Simulation summary

monoclinic GdRbSiS<sub>4</sub> (P2<sub>1</sub>, no. 4) was studied in PBE+U, where its largest spin moment on one atom equals 6.870 μB.
trigonal AlGaInP<sub>3</sub> (P3m1, no. 156) (under +3.6% shear between [1-100] and [0001]) was studied in DFT-PBE, where its theoretical band gap equals 0.95 eV.
Within DFT-PBE, δ′-dititanium nitride (under biaxial strain of +0.8% in the (001) plane) is found to have a volume of 12.9 Å³/atom. Measurements on unstrained Ti2N (I41/amd) find a volume of 12.58 Å³/atom (diffraction).
Within DFT-PBE, trigonal Mg<sub>2</sub>BeS<sub>2</sub>Se (P3m1, no. 156) is found to have a volume of 21.3 Å³/atom.
stannite Cu2HgSnSe4 (I-42m) was studied in hybrid DFT (HSE06), where its theoretical band gap equals 0.31 eV. In the lab, it shows a band gap of 0.17 eV (tetragonal).
Within DFT-PBEsol, orthorhombic Ti<sub>2</sub>HfZrSi<sub>4</sub> (Pmmm, no. 47) is found to have a density of states within about 0.2 eV of the Fermi level of 0.506 states/eV per atom.
Within DFT (r2SCAN), hexagonal InTaS<sub>2</sub> (P6<sub>3</sub>/mmc, no. 194) is found to have a density of 7.100 g/cm³, a mean distance to the nearest neighbour of 2.566 Å, a lattice constant a of 3.315 Å, a lattice constant c of 17.70 Å and a mean distance from the In site to its 2 nearest neighbours of 2.869 Å.
orthorhombic SnGe<sub>2</sub>SiO<sub>8</sub> (Cmmm, no. 65) was studied in DFT-PBEsol, where its lattice constant a equals 6.235 Å, its lattice constant b equals 6.347 Å, its lattice constant c equals 5.866 Å, its density equals 6.010 g/cm³, its mean distance to the nearest neighbour equals 1.861 Å and its shortest distance from Si to its first shell of neighbours equals 1.780 Å.